Calculated properties

Task: estimate the DFT-HSE06 result for CaGaGeH [P3m1] (in the CaAlGeH lattice).
Answer: theoretical bandgap 0.89 eV

Q: What does DFT-r2SCAN give for Sr4CdHgAs4 [Cm] (+1% biaxial strain in the (001) plane, other dimensions held) (remark: without LO-TO splitting)?
A: The highest-frequency Γ mode without LO–TO splitting is 170 cm⁻¹.

Task: estimate the MACE-MPA-0 (machine-learned potential) result for Al4Ga2Sb5As [R3].
Answer: C44 23.35 GPa, maximum zone-centre phonon frequency ω_max of the modelled cell 293.9 cm⁻¹, ΔE_mix vs. R3 Al2GaSb3 and R3 Al2GaAs3 6.701 meV per atom, Poisson's ratio (Hill) 0.286, Vickers hardness HV from an empirical formula 3.959 GPa and vL (polycrystal) 4.411 km s⁻¹

Task: estimate the DFT-HSE06 result for Ti3CuN2 [P6_3/mmc].
Answer: volume per atom 11.4 A^3/atom

Task: estimate the DFT-r2SCAN result for Sc2TiRh3 [P4/mmm].
Answer: E_form -0.99 eV/atom

Q: What does PET-MAD-S 1.6+D3(BJ) (machine-learned potential) give for aluminium oxide [C2/m]?
A: The volume per atom is 9.0 A^3/atom.
Measurements on Al2O3 (R-3c) find a volume of 8.49 Å³/atom (298 K, diffraction).

Q: What does DFT-PBEsol give for nickel(II) stannate [R-3]?
A: The net spin moment is 0.40 μ_B/atom.

Task: estimate the DFT-PBEsol result for Na2CdBr4 [Cmmm].
Answer: wavenumber of the lowest-lying optical phonon at the Brillouin zone centre (negative if imaginary) 46.68 cm⁻¹, ⟨ε∞⟩ 3.229 and static refractive index n(0) averaged over directions 1.797

Q: What does r²SCAN+D3(BJ) give for RaGa2Br6 [R3]?
A: The E_form is -1.57 eV/atom.

Q: What does DFT-HSE06 give for PtPd5As [P4/mmm]?
A: The theoretical bandgap is 0.00 eV.

Q: What does DFT-r2SCAN give for Ba2ScO3F [P4/nmm] (-1.6% axial strain in the [001] direction) (remark: without LO-TO splitting)?
A: The highest-frequency Γ mode without LO–TO splitting is 607 cm⁻¹.

Q: What does DFT-HSE06 give for rock-salt gallium(III) phosphide [Fm-3m]?
A: The D(E) averaged from about 0.2 eV below to about 0.2 eV above EF is 0.431 states/eV per atom and the mean magnitude of the group velocity on the Fermi surface is 9.955 10⁵ m/s.

Task: estimate the SevenNet-0 (machine-learned potential) result for YAlF6 [Fm-3m].
Answer: volume per atom 16.2 A^3/atom

Q: What does optB86b-vdW give for Hf2Nb2Zn [I4/mmm]?
A: The volume per atom is 18.6 A^3/atom.

Q: What does DFT-r2SCAN give for W5Ru3 [Cmmm]?
A: The ρ is 16.76 g/cm3, the average nearest-neighbour interatomic distance is 2.632 Å, the lattice constant a is 6.639 Å, the lattice constant b is 8.489 Å, the unit-cell edge length c is 4.298 Å and the average distance from the W site to its 8 nearest neighbors is 2.702 Å.

Task: estimate the DFT-HSE06 result for LaYGaSi [F-43m].
Answer: D(E) averaged from about 0.2 eV below to about 0.2 eV above EF 0.481 states/eV per atom, mean magnitude of the group velocity on the Fermi surface 5.682 10⁵ m/s, C11 53.48 GPa, C12 71.32 GPa and C44 20.52 GPa